vacancy-ordered double perovskite Cs<sub>2</sub>TeCl<sub>6</sub> ((001) in-plane biaxial strain of +1%) was studied in DFT-PBEsol (remark: without LO-TO splitting), where its highest Γ-point phonon frequency equals 278 cm-1. In experiments on unstrained Cs2TeCl6 (Fm-3m), the highest zone-centre phonon is 289 cm⁻¹ (single crystal, Raman).
Within DFT-PBE, CdZnSeTe in P3m1 (+2.4% uniaxial strain along [11-20]) (remark: without LO-TO splitting) is found to have a highest Γ-point phonon frequency of 183 cm-1.
NaCuSe in P4/nmm (-1% uniaxial strain along [110]) was studied in CHGNet 0.3.0 (machine-learned potential) (remark: without LO-TO splitting), where its highest Γ-point phonon frequency equals 143 cm-1.
Within DFT-PBEsol, Cs4ZnCl6 in Im-3m (remark: without LO-TO splitting) is found to have a highest Γ-point phonon frequency of 204 cm-1.
Hf<sub>2</sub>ZrS<sub>6</sub> in P-3m1, trigonal (uniaxial ε_[1-100] = +1.5%, ε<sub>⊥</sub> = 0) was studied in PBE+D3(BJ) (remark: without LO-TO splitting), where its highest Γ-point phonon frequency equals 341 cm-1.
Within PBEsol+D3(BJ)-ATM, ordered Ge<sub>0.5</sub>Si<sub>0.5</sub>C in P-6m2, hexagonal (remark: without LO-TO splitting) is found to have a highest Γ-point phonon frequency of 938 cm-1.
ordered Sc<sub>0.5</sub>Al<sub>0.5</sub>N in P4/mmm, tetragonal was studied in DFT-PBEsol (remark: without LO-TO splitting), where its highest Γ-point phonon frequency equals 630 cm-1.
VZn<sub>2</sub>Al in P4/mmm, tetragonal (under biaxial strain of -3% in the (100) plane, other dimensions fixed) was studied in DFT (LDA) (remark: without LO-TO splitting), where its highest Γ-point phonon frequency equals 389 cm-1.